Computed values

Sc3FeS6 (#148), AFM stacking of FM (0001) layers
functional: r2SCAN
net magnetization: 0.0 μB per atom

AuNi4 (#71)
functional: BEEF-vdW
net magnetization: 0.4 μB per atom

Fe4CoIn2 (#166), uniaxially strained by +1.5% along [0001]
functional: PBEsol
net magnetization: 1.4 μB per atom

Hf3RhMn2Al3 (P-62m)
functional: LDA+SOC
net magnetization: 0.3 μB per atom

CuFeBi (#129), uniaxially strained by +1.6% along [001]
functional: HISS
net magnetization: 0.9 μB per atom

VPt2S6 (#148), AFM stacking of FM (10-10) layers
functional: r2SCAN+rVV10
net magnetization: 0.0 μB per atom

Sr3Cr2N8 (#166), cell parameters taken from Sr3Cr2O8
functional: PBEsol
net magnetization: 0.4 μB per atom

FePt6Ag (P4/mmm)
functional: SCAN
net magnetization: 0.6 μB per atom

Mn3Fe2Ni2 (Imm2)
functional: PBEsol
remark: doubtful
net magnetization: 0.3 μB per atom

Fe5Si7 (#107), -3% biaxial strain in (001), no Poisson relaxation
functional: TASK
net magnetization: 0.4 μB per atom

CoAg2Cu2 (#139), biaxially strained by +1% in the (001) plane
functional: mTASK
net magnetization: 0.4 μB per atom

FePd (#221)
functional: r2SCAN
remark: not the ground state
net magnetization: 1.8 μB per atom
observed: Fe0.5Pd0.5 (alloy, Fm-3m): saturation moment per atom 1.586 μB

ScMnNi4 (#216)
functional: r2SCAN
net magnetization: 0.9 μB per atom

Co5Pd2Ni5 (#12), biaxially strained by -3% in the (010) plane
functional: r2SCAN
net magnetization: 1.1 μB per atom

HfZrVS6 (#8), AFM stacking of FM (001) layers
functional: r2SCAN+D3(BJ)
net magnetization: 0.0 μB per atom

CoCu (R-3m), at 10 GPa
functional: r2SCAN
net magnetization: 0.9 μB per atom

MnCu4Hg5 (#123), +2.4% biaxial strain in (001), no Poisson relaxation
functional: PBEsol
net magnetization: 0.4 μB per atom

HfTa2TiO8 (#10)
functional: r2SCAN
net magnetization: 0.2 μB per atom

UIr2Ge2 (#139)
functional: HSEsol
remark: not the ground state
net magnetization: 0.4 μB per atom

Gd3AlO (#115), at a pressure of 3 GPa
functional: HSE12s
net magnetization: 0.0 μB per atom

Mn2Fe3AlS8 (#166)
functional: HSE06
net magnetization: 0.4 μB per atom

RhCo3Ag3Cu (#115), biaxially strained by -2.25% in the (110) plane
functional: r2SCAN
net magnetization: 0.8 μB per atom

TaOsAgO6 (P312), +2% biaxial strain in the (0001) plane, other dimensions held
functional: OFR2
net magnetization: 0.2 μB per atom

CaNiPt3S5O3 (#8)
functional: r2SCAN
remark: not the ground state
net magnetization: 0.2 μB per atom